At the r²SCAN+rVV10 level, V<sub>2</sub>LuLaO<sub>8</sub> (I-4m2, tetragonal) ((001)-plane biaxial strain: +1%) shows a volume of 14.0 Å³/atom.
At the hybrid DFT (HSE06) level, CoPdO<sub>2</sub> delafossite (-0.75% axial strain in the [1-100] direction) shows a volume of 10.1 Å³/atom.
According to BEEF-vdW, WLu<sub>6</sub>O<sub>12</sub> (R-3, rhombohedral) has a volume of 13.3 Å³/atom.
At the DFT (r2SCAN) level, Hg2Al (Cmmm) shows a volume of 22.4 Å³/atom.
According to r²SCAN+SOC, LaAgInGa2 (Imm2) has a volume of 22.2 Å³/atom.
According to DFT (r2SCAN), cubic perovskite CaSnO3 (Pm-3m) has a volume of 13.0 Å³/atom. When it is measured, the volume is 10.97 Å³/atom (diffraction).
At the BLYP level, Al<sub>3</sub>Pd<sub>2</sub>Y (P6/mmm, hexagonal) shows a volume of 18.7 Å³/atom.
At the DFT-PBEsol level, RbCsHgTe (F-43m) shows a volume of 40.3 Å³/atom.
At the HSE03 level, AlV<sub>3</sub> (P4/mmm, tetragonal) shows a volume of 13.6 Å³/atom.
At the PBEsol+D3(BJ) level, CsAlC2O6 (R-3) shows a volume of 12.7 Å³/atom.
At the DFT (LDA) level, Pb3Hg2Se5 (R3m) shows a volume of 33.1 Å³/atom.
According to PET-OMAD-S (machine-learned potential), CdZnSeTe (R3m) has a volume of 28.0 Å³/atom.
At the r²SCAN+D3(BJ)-ATM level, Li<sub>3</sub>Cs<sub>3</sub>Sb<sub>2</sub> (R-3m, rhombohedral) shows a volume of 39.0 Å³/atom.
At the PET-MAD-S 1.6 (machine-learned potential) level, BaGeAs2O8 (C2/m) (-3% biaxial strain in the (001) plane) shows a volume of 13.4 Å³/atom.
At the rigid-ion Morse (force field) level, Zn<sub>2</sub>MgO<sub>3</sub> (I-4m2, tetragonal) shows a volume of 11.8 Å³/atom.
According to hybrid DFT (HSE06), ZnMg<sub>4</sub>Se<sub>5</sub> (R3m, rhombohedral) (-1.5% axial strain in the [1-100] direction) has a volume of 25.6 Å³/atom.